First-principles data

When cubic Li$_{2}$CdSn [Fm$\bar{3}$m, no. 225] is calculated with PET-MAD-S 1.6 (machine-learned potential), the atomic volume is 18.4 A^3/atom.
When Au3Zn3Ga2 [Amm2] is calculated with PBEsol, the atomic volume is 15.9 A^3/atom.
When MgPb3S2Se2 [Cm] is calculated with PET-OMAD-S (machine-learned potential), the atomic volume is 25.0 A^3/atom.
When monoclinic Sr$_{2}$CaTeO$_{6}$ [C2/m, no. 12] is calculated with SevenNet-0+D3(BJ) (machine-learned potential), the atomic volume is 14.1 A^3/atom. Experimentally, Sr2CaTeO6 (P21/c) has a volume of 13.91 Å³/atom (diffraction).
We ran PET-OMat-S (machine-learned potential) on rhombohedral WMo [R3, no. 146] (+1% uniaxial strain along [1-100]) and found that its atomic volume is 16.3 A^3/atom.
When monoclinic PtNiGeSi [Pm, no. 6] (-1.5% biaxial strain in the (010) plane) is calculated with MACE-MPA-0 (machine-learned potential), the atomic volume is 14.4 A^3/atom.
When rhombohedral Si$_{5}$C$_{3}$ [R3m, no. 160] (at 2 GPa) is calculated with GFN1-xTB (tight binding) (remark: doubtful: it relaxed to a cell whose proportions differ from the given one's by over 8%), the atomic volume is 13.1 A^3/atom.
We ran BKS (force field) on orthorhombic SiO$_{2}$ (silicon dioxide) [Cmce, no. 64] (+0.5% uniaxial strain along [010]) and found that its atomic volume is 17.5 A^3/atom. Experiment gives unstrained SiO2 (P3221) a volume of 12.55 Å³/atom (diffraction).